Formula	Space group	Case	Functional	Calculated E_gap [eV]	experiment
hexagonal close-packed osmium	-	at 6 gigapascals	PBEsol	0.0	Os (P63/mmc) at ambient pressure: band gap = 0 eV (a metal, no gap)
halite (sodium chloride)	-	at 2 gigapascals	HSE06@PBE	6.8	NaCl (rock salt, Fm-3m) at ambient pressure: band gap = 8.75 eV (mostly low-temperature values)
GeSi3	Fmm2, No. 42	-	HSE06	0.7	-
rock-salt CsF	Fm-3m	-	GW (G₀W₀@PBE)	8.3	band gap = 9.9 eV
tetragonal potassium bifluoride	-	-	GW (G₀W₀@PBE)	11.2	-
beta-cristobalite silica	I-42d, No. 122	uniaxial [001] strain of -1%	GW (G₀W₀@PBE)	9.0	unstrained SiO2 (amorphous, fused silica): band gap = 8.9 eV
zinc-blende ZnS	F-43m	+2.4% biaxial strain in the (001) plane, other dimensions held	HSE06@PBE	3.1	unstrained ZnS (sphalerite, F-43m): band gap = 3.67 eV
HfVNbN3	I4mm	-	r2SCAN+SOC	0.0	-
LiBGeO4	I-4	at 1.5 GPa	GW (G₀W₀@PBE)	7.6	-
cubic diamond (carbon)	-	biaxially strained by -1% in the (001) plane	GW (G₀W₀@PBEsol)	5.3	unstrained C (diamond, Fd-3m): band gap = 5.5 eV (bulk)
ScAl2In	P4/mmm	-	PBE	0.0	-
alpha-lithium aluminate	R-3m, No. 166	uniaxial [0001] strain of -3%	HSE06@PBE	8.4	-